Measurements on unstrained Si (Fd-3m) find a volume of 20.02 Å³/atom (298 K, diffraction).
Q: What does GFN1-xTB (tight binding) give for lonsdaleite Si (-1.5% biaxial strain parallel to (10-10))?
A: The volume is 21.6 Å³/atom.

Q: What does PBE give for B2 ZrRu [No. 221]?
A: The density of states N(E) averaged over approximately E_F ± 0.2 eV is 0.304 states/eV per atom, the free-carrier plasma energy averaged over all directions is 4.662 eV and the (ρλ)_avg over directions is 17.25 10⁻¹⁶ Ω m².

Q: What does r2SCAN give for rock-salt YSe [Fm-3m]?
A: The elastic modulus C44 is 16.37 GPa, the free-carrier plasma energy averaged over all directions is 6.458 eV, the (ρλ)_avg over directions is 10.74 10⁻¹⁶ Ω m², the Poisson's ratio ν_H in the Hill approximation is 0.317, the aggregate compressional wave velocity V_P is 4.749 km/s and the shear sound speed (polycrystalline) is 2.460 km/s.

Task: estimate the PW91 result for HfTi2CN2 [No. 164].
Answer: density of states N(E) averaged over approximately E_F ± 0.2 eV 0.338 states/eV per atom